Within DFT (r2SCAN), La2LuAlO6 (C2/m, #12) (-3.6% uniaxial strain along [010]) is found to have an average volume per atom of 12.6 Å³ per atom.
Within rev-vdW-DF2, Ba2Ge2S3Se3 (C2/m, #12) is found to have an average volume per atom of 24.7 Å³ per atom.
Within DFT (PBE), Cu is found to have an average volume per atom of 11.9 Å³ per atom. In experiments on it, the volume is 11.81 Å³/atom (diffraction).
Within PET-OMAD-S (machine-learned potential), beta-pyrochlore CsOs2O6 (+1.5% biaxial strain in the (001) plane) is found to have an average volume per atom of 14.7 Å³ per atom.
Within DFT (PBE), wurtzite GaP (P6_3mc, #186) is found to have an average volume per atom of 20.8 Å³ per atom. Measurements on GaP (F-43m) find a volume of 20.24 Å³/atom (diffraction).
layered perovskite K2MnF4 (+0.75% uniaxial strain along [110]) was studied in DFT (PBEsol), where its average volume per atom equals 16.4 Å³ per atom.
Within DFT (PBE), ordered Sc0.5In0.5N (R-3m, #166) (+4.5% uniaxial strain along [1-100]) is found to have an average volume per atom of 12.6 Å³ per atom.
Within DFT (r2SCAN), anatase-type ZrO2 (I4_1/amd, #141) is found to have an average volume per atom of 14.4 Å³ per atom. As measured, ZrO2 (P21/c) has a volume of 11.74 Å³/atom (diffraction).
Within GFN1-xTB (tight binding), AgCuBr2 (R3m, #160) (+1.5% uniaxial strain along [0001]) is found to have an average volume per atom of 27.8 Å³ per atom.
ScCu2InO4 (P-3m1, #164) (+2% uniaxial strain along [1-100]) was studied in MACE-MPA-0+D3(BJ) (machine-learned potential), where its average volume per atom equals 13.5 Å³ per atom.
IrCu2 (I4/mmm) was studied in DFT (PBEsol), where its average volume per atom equals 12.4 Å³ per atom.
Within DFT (PBEsol), In6AlP3Sb4 (R3m, #160) (at 0.5 GPa) is found to have an average volume per atom of 29.5 Å³ per atom.
AlRu (R-3m) was studied in PBE+rVV10L, where its average volume per atom equals 14.1 Å³ per atom. When AlRu (Pm-3m) is measured, the volume is 13.39 Å³/atom (diffraction).
Within DFT (PBEsol), InP is found to have an average volume per atom of 25.3 Å³ per atom. As measured, it has a volume of 25.27 Å³/atom (diffraction).
Within DFT (PBEsol), ordered Sn0.5Ge0.5 (I-4m2, #119) (+0.8% biaxial strain in the (001) plane) is found to have an average volume per atom of 28.8 Å³ per atom.
LaCl (R-3m, #166) was studied in r2SCAN+D3(BJ), where its average volume per atom equals 32.6 Å³ per atom.
ordered Hg0.5Zn0.5Se (P3m1, #156) (+0.5% biaxial strain in the (0001) plane) was studied in Stillinger-Weber (force field), where its average volume per atom equals 25.4 Å³ per atom.
ordered Ge0.375Si0.625 (Cm, #8) (-0.75% uniaxial strain along [100]) was studied in Tersoff (force field), where its average volume per atom equals 20.9 Å³ per atom.
Within PW91, MgHgSe2 (P3m1) (-2.25% uniaxial strain along [1-100]) is found to have an average volume per atom of 28.6 Å³ per atom.
Within DFT (PBE), Sr2ScNbO6 (P4/mmm) is found to have an average volume per atom of 13.6 Å³ per atom.
Within DFT (PBE), α-MnTe (P6_3/mmc, #194) (+0.5% uniaxial strain along [1-100]) is found to have an average volume per atom of 23.2 Å³ per atom. In experiments on unstrained MnTe (P63/mmc), the volume is 25.70 Å³/atom (300 K, diffraction).
Sn3Ge2C9 (R3m, #160) (at 1.5 GPa) was studied in rev-vdW-DF2, where its average volume per atom equals 11.8 Å³ per atom.
Ti4Co7Ge6 (Im-3m, #229) was studied in DFT (PBE), where its average volume per atom equals 13.3 Å³ per atom.
NbNiAl2 (Fm-3m) was studied in DFT (PBE), where its average volume per atom equals 14.6 Å³ per atom.